DFT results

LaGa2Ge2 in P-3m1, #164; MACE-MPA-0 (machine-learned potential) (remark: without LO-TO splitting); highest-frequency Γ mode without LO–TO splitting: 172 cm-1
TiNbMoPt in F-43m, #216, keeping the TiNbMoCo lattice; SevenNet-l3i5 (machine-learned potential) (remark: without LO-TO splitting); highest-frequency Γ mode without LO–TO splitting: 237 cm-1
WNi3Cu2 in P4/mmm, #123; PET-OMat-S (machine-learned potential) (remark: without LO-TO splitting); highest-frequency Γ mode without LO–TO splitting: 269 cm-1
PbTaO3 in Pm-3m; HSE (remark: without LO-TO splitting); highest-frequency Γ mode without LO–TO splitting: 550 cm-1
ScIn2Al in P4/mmm, #123, keeping the YIn2Al lattice; GGA-PBEsol (remark: without LO-TO splitting); highest-frequency Γ mode without LO–TO splitting: 204 cm-1
CeFeGe3 in I4mm, #107, under uniaxial strain of +2% in the [001] direction, other dimensions fixed; CHGNet 0.3.0 (machine-learned potential) (remark: without LO-TO splitting); highest-frequency Γ mode without LO–TO splitting: 226 cm-1
ScCu2Sn3 in P6/mmm; r²SCAN (remark: without LO-TO splitting); highest-frequency Γ mode without LO–TO splitting: 207 cm-1
Ru2Ni3Ag in P4/mmm, #123, keeping the Fe2Ni3Ag lattice; r²SCAN (remark: doubtful: it relaxed to a cell whose proportions differ from the given one's by over 8%; without LO-TO splitting); highest-frequency Γ mode without LO–TO splitting: 279 cm-1
SrRuIrAs2 in I-4m2; PET-OMAD-S (machine-learned potential) (remark: without LO-TO splitting); highest-frequency Γ mode without LO–TO splitting: 259 cm-1
LaCo2Ga2 in I4/mmm, #139; HSE (remark: without LO-TO splitting); highest-frequency Γ mode without LO–TO splitting: 293 cm-1
ordered Ba0.5Ca0.5Se in P63/mmc, #194; GGA-PBEsol (remark: without LO-TO splitting); highest-frequency Γ mode without LO–TO splitting: 239 cm-1
Cu2ZnGeTe4 in I-4, -1% biaxial strain in the (001) plane; GGA-PBEsol (remark: without LO-TO splitting); highest-frequency Γ mode without LO–TO splitting: 215 cm-1
Sc3In3ZrSe8 in R-3m; r²SCAN (remark: without LO-TO splitting); highest-frequency Γ mode without LO–TO splitting: 270 cm-1
IrPTe in Pmn21; r²SCAN (remark: without LO-TO splitting); highest-frequency Γ mode without LO–TO splitting: 408 cm-1
ordered Mg0.2Hg0.8Se0.8Te0.2 in I-4m2, #119; r²SCAN (remark: without LO-TO splitting); highest-frequency Γ mode without LO–TO splitting: 275 cm-1
Ag2SiS3 in Cc, #9, -1% uniaxial strain parallel to [010]; r²SCAN (remark: without LO-TO splitting); highest-frequency Γ mode without LO–TO splitting: 577 cm-1
ZrTiO4 in C2, +3% biaxial strain in the (001) plane; r²SCAN (remark: without LO-TO splitting); highest-frequency Γ mode without LO–TO splitting: 637 cm-1; vs lab value: unstrained ZrTiO4 (alloy, Pbcn): highest zone-centre phonon = 799 cm⁻¹ (Raman spectroscopy)
SrMgO2 in P3121, #152, keeping the BaMgO2 lattice; r²SCAN (remark: without LO-TO splitting); highest-frequency Γ mode without LO–TO splitting: 572 cm-1
LuCuO2 in R-3m; MACE-MPA-0 (machine-learned potential) (remark: without LO-TO splitting); highest-frequency Γ mode without LO–TO splitting: 624 cm-1
GaAl3N2Sb2 in Cmm2; MACE-MPA-0 (machine-learned potential) (remark: without LO-TO splitting); highest-frequency Γ mode without LO–TO splitting: 657 cm-1
Nb3W3Ge2Si in P-62m, #189; HSE (remark: without LO-TO splitting); highest-frequency Γ mode without LO–TO splitting: 484 cm-1
MgAg2Cu in I4/mmm, -1.2% biaxial strain in the (110) plane; PET-OMAD-S (machine-learned potential) (remark: without LO-TO splitting); highest-frequency Γ mode without LO–TO splitting: 278 cm-1
NiSn in P63/mmc, #194; GGA-PBEsol (remark: without LO-TO splitting); highest-frequency Γ mode without LO–TO splitting: 262 cm-1
TiSnS3Se in Pm, at 4 GPa; r²SCAN+D3(BJ) (remark: without LO-TO splitting); highest-frequency Γ mode without LO–TO splitting: 362 cm-1
ordered Ga0.5Al0.5S in Pnma, #62; GGA-PBEsol (remark: without LO-TO splitting); highest-frequency Γ mode without LO–TO splitting: 502 cm-1
V6PtSi in Pm-3; LDA (remark: without LO-TO splitting); highest-frequency Γ mode without LO–TO splitting: 340 cm-1
WC-type ruthenium monoboride, biaxial ε_∥ = -2%, (10-10) plane; SG4 (remark: without LO-TO splitting); highest-frequency Γ mode without LO–TO splitting: 608 cm-1
Hf2BC in Amm2, #38; GGA-PBEsol (remark: without LO-TO splitting); highest-frequency Γ mode without LO–TO splitting: 573 cm-1
L1₂-ordered Pt3Ag, +0.8% uniaxial strain parallel to [001]; HSE (remark: without LO-TO splitting); highest-frequency Γ mode without LO–TO splitting: 202 cm-1
SrIn3 in R-3m; GGA-PBEsol (remark: without LO-TO splitting); highest-frequency Γ mode without LO–TO splitting: 141 cm-1
Sc5Co4Fe in P4/mmm, #123; r²SCAN (remark: without LO-TO splitting); highest-frequency Γ mode without LO–TO splitting: 303 cm-1
CuTlSSe in I212121, #24; r²SCAN (remark: without LO-TO splitting); highest-frequency Γ mode without LO–TO splitting: 281 cm-1